Relaxed structures from a DFT study of interstitial Au in La2O3 (Ia-3)

They can include metastable forms and reference structures, such as a clean host or a free molecule. Learned potentials proposed many of the starting structures, and made any amorphous part.

A periodic cell (AuLa32O48, charge -1), relaxed in r2SCAN with forces of up to 0.11 eV/Å left:
81
Lattice="0 0 -11.3787 0 11.3787 0 11.3787 0 0" pbc="T T T"
La 0.005 0.004 -11.361
La 5.685 5.815 -11.358
La 8.629 2.58 -11.319
La 2.877 8.88 -11.326
O 4.141 1.517 -10.192
O 7.29 4.279 -10.23
O 1.614 7.148 -10.199
O 9.765 9.928 -10.227
O 6.915 7.343 -9.955
O 10.284 1.573 -9.884
O 1.213 4.101 -9.946
O 9.955 6.864 -9.859
O 4.597 9.861 -9.936
O 7.177 1.205 -9.768
O 4.251 4.552 -9.784
O 1.467 10.23 -9.762
La 5.717 2.881 -8.861
La 0.014 8.531 -8.857
La 3.187 0.048 -8.557
La 8.27 5.725 -8.584
La 8.861 0.013 -8.547
La 2.555 5.724 -8.53
La 5.727 8.569 -8.273
La 0.074 2.856 -8.231
O 1.505 1.211 -7.253
O 10.015 4.568 -7.343
O 4.273 6.901 -7.338
O 7.151 10.227 -7.255
O 6.918 4.121 -7.226
O 1.164 7.269 -7.181
O 10.217 9.828 -7.187
O 4.533 1.595 -7.052
O 4.132 9.931 -7.051
O 9.814 1.498 -6.913
O 7.325 7.178 -6.922
O 1.708 4.218 -6.807
La 8.605 3.213 -5.754
La 5.721 5.712 -5.806
La 11.348 0.032 -5.73
La 2.893 2.562 -5.658
La 0.086 5.721 -5.71
La 8.576 8.864 -5.715
La 5.639 11.195 -5.675
La 2.986 8.359 -5.598
O 1.334 9.832 -4.663
O 9.858 7.156 -4.57
O 7.375 1.634 -4.471
O 4.282 4.163 -4.493
O 10.325 4.086 -4.258
O 7.353 4.767 -4.303
O 4.615 7.122 -4.256
O 7.026 9.808 -4.263
O 1.273 1.521 -4.224
O 4.126 9.976 -4.228
O 1.515 6.861 -4.098
O 9.919 10.272 -4.11
La 11.335 8.504 -3.231
Au 4.78 0.956 -3.002
La 6.097 3.333 -2.998
La 8.225 0.09 -2.869
La 3.226 5.703 -2.873
La 8.964 5.736 -2.852
La 2.331 11.093 -2.887
La 5.526 8.728 -2.686
La 0.066 2.817 -2.517
O 9.976 1.167 -1.576
O 1.523 4.507 -1.61
O 7.195 6.773 -1.599
O 10.235 7.28 -1.483
O 7.038 1.773 -1.395
O 4.611 4.245 -1.423
O 1.102 9.703 -1.439
O 4.119 10.249 -1.385
O 9.875 4.236 -1.172
O 4.074 7.214 -1.205
O 7.231 9.982 -1.203
O 1.559 1.436 -1.114
La 2.91 3.155 -0.064
La 8.524 8.245 -0.083
La 5.703 0.073 -0.021
La 0.07 5.711 -0.021

A periodic cell (AuLa32O48, charge -2, atomic moments summing to 0.4 μB), relaxed in r2SCAN with forces of up to 0.10 eV/Å left:
81
Lattice="0 0 -11.3787 0 11.3787 0 11.3787 0 0" pbc="T T T"
La 0.087 5.693 -11.337
La 8.544 8.207 -11.35
O 4.084 1.385 -10.257
O 1.641 7.152 -10.228
O 9.806 9.92 -10.245
O 7.314 4.152 -10.109
O 6.876 7.202 -9.982
O 4.476 9.724 -9.966
O 7.131 1.102 -9.887
O 10.252 1.555 -9.949
O 1.196 4.087 -9.921
O 1.473 10.214 -9.936
O 4.259 4.451 -9.812
O 9.944 6.82 -9.768
La 5.676 2.755 -8.902
La 0.064 8.577 -8.831
La 8.868 0.018 -8.621
La 2.503 5.656 -8.598
La 8.207 5.667 -8.55
La 3.108 11.282 -8.524
La 0.02 2.816 -8.27
La 5.711 8.562 -8.293
O 4.127 6.965 -7.468
O 1.476 1.21 -7.319
O 9.942 4.455 -7.297
O 7.154 10.286 -7.333
O 4.502 1.554 -7.163
O 1.102 7.136 -7.195
O 10.142 9.806 -7.231
O 6.791 3.996 -7.145
O 7.197 7.222 -7.045
O 9.814 1.443 -6.907
O 1.676 4.209 -6.846
O 4.199 9.919 -6.841
La 5.281 5.597 -6.011
La 8.612 3.074 -5.772
La 2.742 8.276 -5.808
La 8.525 8.903 -5.77
La 0.082 11.274 -5.795
La 5.692 0.018 -5.711
La 2.85 2.457 -5.691
La 0.004 5.637 -5.679
Au 7.822 5.946 -4.955
O 9.962 7.27 -4.721
O 7.298 1.551 -4.515
O 4.162 4.172 -4.536
O 1.589 9.877 -4.479
O 4.467 7.209 -4.39
O 1.196 1.521 -4.259
O 6.857 9.819 -4.281
O 10.189 4 -4.18
O 9.916 10.202 -4.174
O 4.244 1.117 -4.097
O 1.449 6.819 -4.127
La 11.358 8.498 -3.215
La 5.751 2.842 -3.048
La 3.158 5.666 -2.892
La 2.546 11.324 -2.863
La 8.203 11.328 -2.881
La 5.739 8.425 -2.637
La 0.039 2.78 -2.525
La 8.912 5.508 -2.443
O 7.256 4.097 -1.688
O 4.249 10.1 -1.66
O 9.889 1.125 -1.649
O 1.472 4.521 -1.62
O 7.228 6.949 -1.566
O 6.719 1.332 -1.534
O 4.376 3.999 -1.501
O 1.165 9.747 -1.502
O 10.26 7.235 -1.419
O 4.161 7.07 -1.27
O 1.595 1.413 -1.196
O 7.299 9.852 -1.204
O 10.054 4.088 -0.951
La 8.408 2.541 -0.159
La 5.852 5.489 -0.186
La 2.861 8.802 -0.082
La 2.839 3.111 -0.004
La 5.665 11.265 -0.037
La 11.366 11.354 -0.045

A periodic cell (AuLa32O48, charge -3), relaxed in r2SCAN with forces of up to 0.18 eV/Å left:
81
Lattice="0 0 -11.3787 0 11.3787 0 11.3787 0 0" pbc="T T T"
La 0.063 0.06 -11.365
La 11.268 5.801 -11.364
La 8.556 2.642 -11.343
La 2.788 3.236 -11.342
La 2.889 8.74 -11.3
La 5.507 5.873 -11.196
La 8.369 8.406 -11.228
O 1.335 7.246 -10.272
O 9.93 10.008 -10.251
O 4.037 1.493 -10.237
O 7.233 4.315 -10.195
O 10.285 1.683 -9.913
O 1.098 4.218 -9.905
O 7.233 1.462 -9.825
O 6.932 7.155 -9.827
O 4.077 7.305 -9.795
O 1.565 10.264 -9.767
O 4.152 4.406 -9.722
O 9.848 6.942 -9.748
Au 6.268 10.28 -9.544
La 11.357 8.611 -8.871
La 5.691 2.874 -8.837
La 8.864 0.073 -8.576
La 2.53 5.846 -8.633
La 3.194 0.067 -8.504
La 8.211 5.704 -8.523
La 0.015 2.924 -8.171
La 5.449 8.141 -8.174
O 1.471 1.216 -7.252
O 9.922 4.572 -7.236
O 10.233 9.883 -7.162
O 4.491 1.629 -7.096
O 6.847 4.112 -7.089
O 1.114 7.345 -7.131
O 4.061 6.623 -6.974
O 7.328 10.565 -6.975
O 9.837 1.561 -6.787
O 1.55 4.262 -6.793
O 7.22 7.151 -6.77
O 4.034 9.865 -6.829
La 11.374 0.05 -5.704
La 2.823 2.58 -5.666
La 8.535 3.206 -5.654
La 11.353 5.752 -5.677
La 8.5 8.949 -5.727
La 5.663 11.375 -5.67
La 5.684 5.682 -5.585
La 2.796 8.21 -5.621
O 7.233 1.538 -4.514
O 4.077 4.246 -4.467
O 9.758 7.215 -4.497
O 1.554 9.958 -4.498
O 1.137 1.641 -4.217
O 10.195 4.18 -4.201
O 4.518 7.304 -4.192
O 6.848 9.811 -4.228
O 1.407 6.886 -4.058
O 9.928 10.278 -4.122
O 4.213 1.208 -4.012
O 7.141 4.575 -4.026
La 5.665 2.922 -3.149
La 11.327 8.593 -3.116
La 8.26 0.08 -2.896
La 2.476 0.028 -2.827
La 3.133 5.728 -2.811
La 8.796 5.816 -2.782
La 11.363 2.93 -2.512
La 5.682 8.584 -2.517
O 9.957 1.231 -1.59
O 1.408 4.606 -1.559
O 4.183 10.238 -1.551
O 6.969 1.777 -1.532
O 7.087 6.951 -1.507
O 1.124 9.867 -1.46
O 4.471 4.139 -1.411
O 10.129 7.393 -1.434
O 4.071 7.204 -1.298
O 7.26 10.068 -1.339
O 1.601 1.537 -1.184
O 9.765 4.33 -1.192
La 5.614 0.302 -0.335

A periodic cell (AuLa32O48, charge -3, atomic moments summing to 0.8 μB), relaxed in r2SCAN with forces of up to 0.37 eV/Å left:
81
Lattice="0 0 -11.3787 0 11.3787 0 11.3787 0 0" pbc="T T T"
La 0.014 0.055 -11.355
La 8.567 2.648 -11.337
La 8.45 8.345 -11.312
La 5.52 5.903 -11.203
O 4.011 1.462 -10.174
O 7.245 4.33 -10.179
O 1.339 7.215 -10.19
O 9.804 10.007 -10.178
O 10.275 1.673 -9.881
O 1.149 4.188 -9.942
O 7.272 1.417 -9.798
O 4.195 4.424 -9.751
O 9.867 6.926 -9.779
O 6.981 7.293 -9.816
O 4.104 7.381 -9.807
O 1.536 10.225 -9.772
Au 5.993 10.665 -9.246
La 5.68 2.882 -8.84
La 11.343 8.58 -8.847
La 2.563 5.832 -8.649
La 3.105 0.072 -8.474
La 8.923 0.111 -8.498
La 8.237 5.707 -8.529
La 0.044 2.952 -8.204
La 5.507 8.135 -8.162
O 1.465 1.203 -7.259
O 9.92 4.562 -7.263
O 4.487 1.63 -7.125
O 6.842 4.109 -7.099
O 1.118 7.337 -7.148
O 10.256 9.875 -7.12
O 7.347 10.441 -7.057
O 4.104 6.638 -6.998
O 4.038 9.869 -6.875
O 9.847 1.544 -6.79
O 1.56 4.261 -6.824
O 7.25 7.138 -6.781
La 5.668 -0.001 -5.696
La 2.834 2.583 -5.675
La 8.519 3.204 -5.652
La 11.366 5.732 -5.69
La 8.539 8.926 -5.673
La 0.02 0.028 -5.644
La 5.683 5.67 -5.562
La 2.8 8.214 -5.645
O 7.233 1.507 -4.534
O 4.066 4.24 -4.47
O 9.774 7.191 -4.498
O 1.596 9.961 -4.485
O 4.2 1.159 -4.166
O 1.151 1.641 -4.208
O 10.178 4.163 -4.221
O 1.419 6.872 -4.16
O 4.527 7.329 -4.206
O 6.856 9.831 -4.227
O 9.931 10.277 -4.088
O 7.131 4.546 -4.022
La 5.574 2.873 -3.107
La 0.032 8.545 -3.087
La 8.243 0.081 -2.874
La 2.52 0.097 -2.765
La 3.096 5.779 -2.786
La 8.791 5.783 -2.803
La 11.342 2.899 -2.515
La 5.683 8.585 -2.518
O 9.915 1.21 -1.558
O 1.432 4.494 -1.615
O 6.998 1.787 -1.524
O 7.113 6.969 -1.512
O 1.083 9.932 -1.457
O 4.169 10.184 -1.525
O 4.51 4.281 -1.42
O 10.075 7.395 -1.444
O 4.138 7.225 -1.294
O 9.769 4.32 -1.199
O 7.229 10.086 -1.242
O 1.475 1.523 -1.137
La 5.542 0.356 -0.42
La 2.864 3.178 -0.051
La 11.368 5.803 -0.065
La 2.762 8.655 -0.025

A periodic cell (AuLa32O48, charge -1), relaxed in r2SCAN with forces of up to 0.11 eV/Å left:
81
Lattice="0 0 -11.3787 0 11.3787 0 11.3787 0 0" pbc="T T T"
La 0.042 0.05 -11.369
La 8.569 2.63 -11.35
La 2.784 3.238 -11.35
La 8.439 8.346 -11.309
La 2.853 8.753 -11.308
La 5.51 5.895 -11.205
O 1.345 7.243 -10.33
O 4.026 1.481 -10.249
O 7.23 4.314 -10.184
O 9.837 10.007 -10.21
O 10.298 1.665 -9.901
O 1.113 4.215 -9.91
O 7.257 1.389 -9.837
O 9.866 6.923 -9.768
O 6.965 7.278 -9.829
O 4.108 7.4 -9.797
O 1.567 10.234 -9.765
O 4.175 4.442 -9.737
Au 5.991 10.664 -9.226
La 11.346 8.585 -8.867
La 5.684 2.885 -8.844
La 2.552 5.863 -8.644
La 3.121 0.092 -8.451
La 8.932 0.105 -8.524
La 8.228 5.701 -8.525
La 0.044 2.944 -8.176
La 5.519 8.154 -8.145
O 9.928 4.566 -7.257
O 1.474 1.209 -7.249
O 1.128 7.346 -7.16
O 10.241 9.873 -7.151
O 4.487 1.628 -7.096
O 6.854 4.107 -7.113
O 7.305 10.451 -7.078
O 4.097 6.656 -7.001
O 9.844 1.541 -6.819
O 1.562 4.264 -6.788
O 7.25 7.136 -6.793
O 4.028 9.89 -6.849
La 5.669 0.007 -5.664
La 11.376 0.037 -5.671
La 2.832 2.59 -5.656
La 8.543 3.206 -5.669
La 11.364 5.743 -5.689
La 8.518 8.926 -5.706
La 5.693 5.675 -5.589
La 2.802 8.209 -5.634
O 7.254 1.509 -4.532
O 4.1 4.238 -4.477
O 9.758 7.206 -4.503
O 1.553 9.95 -4.5
O 1.146 1.626 -4.213
O 10.201 4.171 -4.215
O 4.533 7.313 -4.2
O 6.848 9.824 -4.213
O 7.159 4.56 -4.052
O 1.413 6.886 -4.077
O 9.912 10.264 -4.111
O 4.231 1.183 -3.999
La 5.684 2.933 -3.158
La 11.339 8.569 -3.134
La 8.25 0.073 -2.877
La 2.465 0.013 -2.829
La 3.13 5.711 -2.834
La 8.805 5.781 -2.808
La 11.357 2.905 -2.522
La 5.663 8.587 -2.512
O 9.954 1.199 -1.572
O 1.407 4.577 -1.577
O 6.972 1.771 -1.53
O 7.09 6.976 -1.519
O 4.175 10.246 -1.511
O 4.474 4.136 -1.415
O 10.113 7.373 -1.438
O 1.118 9.817 -1.443
O 4.016 7.205 -1.302
O 1.587 1.506 -1.177
O 9.757 4.299 -1.2
O 7.219 10.091 -1.217
La 5.584 0.338 -0.372
La 11.277 5.758 -0.001

A periodic cell (AuLa32O48, charge -2, atomic moments summing to 0.4 μB), relaxed in r2SCAN with forces of up to 0.19 eV/Å left:
81
Lattice="0 0 -11.3787 0 11.3787 0 11.3787 0 0" pbc="T T T"
La 0.021 0.042 -11.37
La 8.561 2.624 -11.344
La 8.448 8.343 -11.319
La 2.869 8.769 -11.3
La 5.509 5.913 -11.209
O 1.357 7.24 -10.331
O 4.001 1.494 -10.172
O 7.239 4.324 -10.182
O 9.819 9.993 -10.194
O 10.284 1.656 -9.891
O 1.124 4.193 -9.923
O 7.261 1.397 -9.801
O 4.188 4.448 -9.758
O 9.878 6.905 -9.766
O 6.981 7.296 -9.818
O 4.115 7.405 -9.786
O 1.551 10.23 -9.755
Au 5.953 10.661 -9.265
La 11.348 8.578 -8.865
La 5.678 2.886 -8.845
La 2.564 5.848 -8.661
La 3.112 0.1 -8.456
La 8.922 0.095 -8.511
La 8.225 5.699 -8.521
La 0.041 2.943 -8.185
La 5.529 8.156 -8.129
O 9.923 4.566 -7.251
O 1.458 1.211 -7.242
O 1.13 7.342 -7.163
O 4.484 1.64 -7.123
O 6.85 4.105 -7.104
O 10.259 9.867 -7.137
O 7.32 10.399 -7.099
O 4.103 6.644 -7.001
O 9.833 1.536 -6.801
O 1.554 4.27 -6.805
O 7.254 7.12 -6.774
O 4.026 9.878 -6.847
La 0.012 0.041 -5.65
La 5.668 0.002 -5.702
La 2.832 2.583 -5.671
La 11.37 5.737 -5.688
La 8.526 8.917 -5.696
La 8.522 3.2 -5.648
La 5.688 5.653 -5.569
La 2.804 8.22 -5.632
O 7.236 1.498 -4.539
O 4.069 4.233 -4.471
O 9.767 7.2 -4.497
O 1.57 9.964 -4.49
O 4.202 1.153 -4.155
O 1.146 1.647 -4.201
O 10.191 4.173 -4.213
O 4.537 7.315 -4.205
O 6.848 9.822 -4.234
O 1.409 6.899 -4.082
O 9.919 10.263 -4.105
O 7.147 4.552 -4.028
La 5.597 2.876 -3.124
La 11.361 8.586 -3.125
La 8.245 0.076 -2.881
La 2.517 0.088 -2.778
La 3.139 5.734 -2.826
La 8.801 5.774 -2.802
La 11.345 2.9 -2.51
La 5.673 8.592 -2.517
O 9.934 1.191 -1.568
O 1.414 4.574 -1.602
O 7.006 1.776 -1.534
O 7.102 6.982 -1.515
O 4.192 10.207 -1.519
O 4.511 4.279 -1.429
O 10.132 7.369 -1.435
O 1.132 9.826 -1.431
O 4.018 7.238 -1.296
O 7.244 10.077 -1.251
O 9.755 4.3 -1.186
O 1.483 1.52 -1.144
La 5.555 0.36 -0.399
La 2.858 3.196 -0.049
La 11.303 5.739 -0.001

A periodic cell (AuLa32O48, charge -2, atomic moments summing to 0.4 μB), relaxed in r2SCAN:
81
Lattice="0 0 -11.3787 0 11.3787 0 11.3787 0 0" pbc="T T T"
La 0.003 0.022 -11.359
La 2.887 8.849 -11.324
O 4.135 1.517 -10.179
O 1.622 7.151 -10.174
O 9.775 9.953 -10.215
O 7.318 4.27 -10.148
O 6.934 7.324 -9.969
O 10.267 1.6 -9.903
O 1.226 4.111 -9.929
O 4.585 9.853 -9.931
O 7.16 1.211 -9.774
O 4.278 4.548 -9.799
O 9.968 6.879 -9.84
O 1.468 10.229 -9.762
La 5.721 2.885 -8.844
La 0.017 8.538 -8.846
La 3.185 0.045 -8.558
La 8.851 0.039 -8.56
La 8.281 5.733 -8.568
La 2.578 5.719 -8.533
La 5.726 8.554 -8.296
La 0.065 2.857 -8.241
O 1.493 1.205 -7.26
O 10.018 4.566 -7.328
O 4.272 6.907 -7.335
O 7.147 10.223 -7.271
O 6.917 4.122 -7.203
O 1.16 7.266 -7.176
O 10.214 9.836 -7.186
O 4.13 9.92 -7.056
O 4.524 1.589 -7.041
O 9.813 1.502 -6.914
O 7.316 7.186 -6.927
O 1.701 4.217 -6.813
La 5.716 5.716 -5.798
La 11.342 0.033 -5.722
La 2.886 2.571 -5.661
La 8.606 3.218 -5.739
La 0.078 5.719 -5.698
La 8.573 8.857 -5.718
La 5.636 11.178 -5.674
La 2.983 8.358 -5.597
O 1.325 9.822 -4.666
O 9.843 7.147 -4.573
O 7.38 1.62 -4.481
O 4.25 4.19 -4.522
O 7.354 4.786 -4.332
O 4.611 7.135 -4.258
O 7.022 9.803 -4.272
O 1.283 1.51 -4.229
O 10.326 4.079 -4.243
O 4.117 9.971 -4.234
O 1.503 6.864 -4.095
O 9.915 10.256 -4.118
La 11.315 8.489 -3.225
Au 4.746 0.983 -3.023
La 6.122 3.337 -2.996
La 8.225 0.082 -2.871
La 3.223 5.704 -2.875
La 2.333 11.062 -2.882
La 8.915 5.701 -2.785
La 5.542 8.716 -2.673
La 0.082 2.823 -2.513
O 9.977 1.173 -1.598
O 1.535 4.517 -1.604
O 7.205 6.966 -1.64
O 10.235 7.275 -1.462
O 7.003 1.665 -1.402
O 4.558 4.221 -1.45
O 1.091 9.686 -1.428
O 4.109 10.211 -1.38
O 4.095 7.192 -1.212
O 7.233 10.005 -1.195
O 1.565 1.432 -1.106
O 9.975 4.236 -1.133
La 2.917 3.165 -0.058
La 5.794 5.741 -0.073
La 8.528 8.28 -0.076
La 5.688 0.071 -0.03
La 8.572 2.626 -0.014
La 0.085 5.717 -0.011

A periodic cell (AuLa32O48, atomic moments summing to 0.8 μB), relaxed in r2SCAN with forces of up to 0.10 eV/Å left:
81
Lattice="0 0 -11.3787 0 11.3787 0 11.3787 0 0" pbc="T T T"
La 5.71 11.356 -11.357
O 9.889 9.949 -10.344
O 4.114 1.445 -10.22
O 7.267 4.189 -10.226
O 1.617 7.154 -10.224
O 10.224 1.613 -9.911
O 1.173 4.097 -9.924
O 9.952 6.728 -9.888
O 6.725 7.177 -9.949
O 4.529 9.791 -9.897
O 7.17 1.158 -9.791
O 4.226 4.504 -9.794
O 1.499 10.224 -9.803
La 5.678 2.818 -8.864
La 0.09 8.534 -8.892
La 3.165 0.014 -8.525
La 8.893 0.088 -8.531
La 8.174 5.597 -8.537
La 2.523 5.672 -8.541
Au 8.535 8.53 -8.53
La 0.011 2.869 -8.202
La 5.6 8.532 -8.175
O 1.464 1.184 -7.273
O 9.896 4.528 -7.276
O 4.191 6.842 -7.265
O 6.843 4.074 -7.155
O 1.161 7.274 -7.17
O 7.115 10.337 -7.179
O 4.515 1.591 -7.142
O 10.343 9.889 -7.118
O 9.799 1.498 -6.842
O 1.575 4.242 -6.847
O 4.073 9.911 -6.843
O 7.178 7.116 -6.723
La 0.012 0.027 -5.671
La 5.672 0.012 -5.66
La 2.842 2.531 -5.682
La 8.525 3.166 -5.673
La 5.661 5.673 -5.674
La 11.356 5.709 -5.711
La 2.819 8.203 -5.677
La 8.531 8.891 -5.6
O 7.272 1.464 -4.503
O 4.085 4.22 -4.508
O 9.791 7.169 -4.528
O 1.591 9.924 -4.513
O 1.182 1.604 -4.22
O 10.219 4.114 -4.242
O 4.504 7.273 -4.224
O 6.843 9.799 -4.19
O 4.22 1.179 -4.084
O 7.141 4.513 -4.095
O 1.445 6.847 -4.114
O 9.912 10.223 -4.073
La 5.68 2.842 -3.155
La 0.013 8.541 -3.166
La 8.863 5.677 -2.868
La 2.532 0.007 -2.842
La 8.203 0.01 -2.819
La 3.156 5.68 -2.847
La 0.007 2.845 -2.532
La 5.675 8.525 -2.522
O 9.924 1.174 -1.593
O 1.468 4.508 -1.604
O 7.155 6.843 -1.615
O 4.243 10.219 -1.575
O 4.506 4.084 -1.467
O 10.224 7.266 -1.498
O 1.185 9.793 -1.464
O 6.847 1.574 -1.446
O 1.605 1.468 -1.181
O 9.793 4.224 -1.184
O 4.098 7.142 -1.175
O 7.275 9.896 -1.159
La 8.537 8.175 -0.088
La 0.028 0.016 -0.015
La 8.542 2.521 -0.014
La 2.845 3.156 -0.005
La 0.016 5.675 -0.028
La 5.676 5.661 -0.017
La 2.87 8.863 -0.012

A periodic cell (AuLa64O96, charge +3), relaxed in r2SCAN:
161
Lattice="-11.3787 -11.3787 0 -11.3787 0 -11.3787 0 -11.3787 -11.3787" pbc="T T T"
O -12.855 -12.699 -21.734
O -18.497 -18.156 -21.184
O -15.607 -15.176 -21.105
La -13.843 -11.199 -20.059
Au -14.225 -14.223 -19.913
La -14.605 -17.248 -19.768
La -17.331 -14.318 -19.553
La -11.354 -8.517 -19.573
O -15.471 -12.881 -18.965
O -12.842 -13.27 -18.721
O -18.621 -15.988 -18.589
O -9.951 -10.288 -18.64
O -18.249 -21.151 -18.53
O -15.908 -18.738 -18.493
O -12.972 -9.961 -18.251
O -21.19 -18.562 -18.215
O -15.593 -15.747 -18.092
La -8.555 -8.893 -17.056
La -11.395 -5.694 -17.054
La -14.217 -19.632 -17
La -17.143 -17.162 -17.002
La -19.956 -14.586 -17.016
La -11.382 -11.364 -17.024
La -14.332 -14.037 -16.865
O -15.506 -21.304 -15.893
O -12.97 -15.628 -15.876
O -9.833 -12.841 -15.928
O -15.493 -9.923 -15.936
O -18.731 -18.584 -15.841
O -12.522 -18.632 -15.62
O -18.249 -15.523 -15.576
O -15.972 -12.943 -15.627
O -10.308 -9.853 -15.626
O -12.551 -7.282 -15.584
O -21.304 -15.913 -15.466
O -9.913 -15.909 -15.496
O -12.883 -12.592 -15.533
O -7.19 -10.248 -15.49
O -15.634 -18.281 -15.433
La -17.115 -19.95 -14.517
La -11.371 -14.243 -14.539
La -19.606 -17.077 -14.186
La -13.909 -17.092 -14.199
La -14.562 -11.364 -14.217
La -8.876 -11.396 -14.212
La -3.159 -11.348 -14.249
La -13.888 -5.703 -14.226
La -11.335 -19.873 -13.932
La -17.084 -14.236 -13.883
La -5.698 -14.199 -13.91
La -11.4 -8.546 -13.88
O -12.813 -21.542 -13.013
O -9.88 -18.199 -12.956
O -15.612 -15.904 -12.969
O -18.523 -12.531 -12.977
O -7.157 -12.535 -12.953
O -12.858 -10.213 -12.97
O -10.236 -12.963 -12.851
O -21.577 -12.923 -12.868
O -15.9 -9.785 -12.859
O -9.964 -6.819 -12.897
O -12.538 -15.489 -12.837
O -4.547 -9.81 -12.828
O -6.885 -7.284 -12.813
O -12.479 -4.124 -12.817
O -12.941 -18.518 -12.555
O -15.477 -12.834 -12.564
O -4.099 -12.813 -12.573
O -9.805 -9.908 -12.556
O -18.653 -15.598 -12.531
O -7.237 -15.604 -12.523
O -12.957 -7.144 -12.506
La -14.12 -3.026 -11.583
La -8.513 -19.551 -11.389
La -11.378 -17.06 -11.377
La -14.222 -14.552 -11.378
La -19.869 -13.859 -11.429
La -8.569 -13.907 -11.393
La -17.054 -11.374 -11.387
La -11.398 -11.386 -11.37
La -5.698 -11.392 -11.37
La -14.23 -8.867 -11.368
La -2.851 -8.81 -11.447
La -8.536 -8.227 -11.36
La -11.348 -5.74 -11.392
La -5.691 -5.685 -11.372
O -9.797 -15.605 -10.206
O -12.975 -12.837 -10.211
O -18.638 -9.884 -10.229
O -7.273 -9.937 -10.218
O -15.479 -7.107 -10.195
O -4.112 -7.149 -10.235
O -9.822 -4.213 -10.226
O -1.162 -9.708 -9.953
O -10.199 -18.675 -9.915
O -15.904 -15.492 -9.918
O -18.202 -12.952 -9.934
O -6.896 -13.018 -9.905
O -12.547 -9.785 -9.916
O -10.235 -7.256 -9.907
O -9.827 -1.079 -9.855
O -12.839 -15.911 -9.794
O -9.929 -12.532 -9.802
O -15.612 -10.202 -9.799
O -4.22 -10.202 -9.792
O -7.163 -6.859 -9.783
O -12.978 -4.185 -9.483
La -11.391 -14.223 -8.852
La -17.094 -8.55 -8.872
La -5.69 -8.515 -8.868
La -11.118 -2.749 -8.893
La -8.909 -17.089 -8.527
La -19.539 -11.357 -8.538
La -13.903 -11.38 -8.521
La -8.232 -11.371 -8.547
La -8.838 -5.698 -8.526
La -3.165 -5.692 -8.54
La -11.379 -8.556 -8.202
La -5.676 -2.848 -8.214
O -15.606 -12.54 -7.27
O -9.906 -10.212 -7.285
O -12.849 -6.866 -7.279
O -1.458 -6.868 -7.263
O -7.141 -4.538 -7.268
O -6.836 -9.812 -7.162
O -10.174 -4.051 -7.166
O -10.245 -15.496 -7.13
O -12.541 -12.957 -7.146
O -4.525 -7.286 -7.15
O -9.797 -7.131 -6.853
O -4.093 -4.234 -6.851
O -7.27 -1.464 -6.861
O -7.248 -12.854 -6.843
O -12.957 -9.918 -6.831
La -14.221 -13.897 -5.685
La -11.378 -11.382 -5.693
La -5.722 -11.326 -5.675
La -8.536 -8.839 -5.708
La -2.843 -8.201 -5.695
La -11.372 -5.673 -5.702
La -5.675 -5.684 -5.697
La -8.501 -3.161 -5.68
La -5.69 -0.009 -5.69
O -9.795 -12.848 -4.534
O -7.267 -7.159 -4.511
O -1.591 -4.234 -4.498
O -10.186 -9.784 -4.255
O -7.108 -10.248 -4.171
O -6.834 -4.103 -4.219
O -4.528 -1.577 -4.23
O -12.834 -12.541 -4.095
O -4.215 -6.855 -4.094
La -11.363 -14.209 -3.18
La -5.673 -8.522 -3.184
La -8.844 -11.37 -2.879
La -8.197 -5.671 -2.858
O -4.188 -4.473 -1.535
O -6.763 -7.213 -1.441
O -9.717 -9.86 -1.226
La -11.304 -11.284 -0.065
La -5.69 -5.701 -0.048
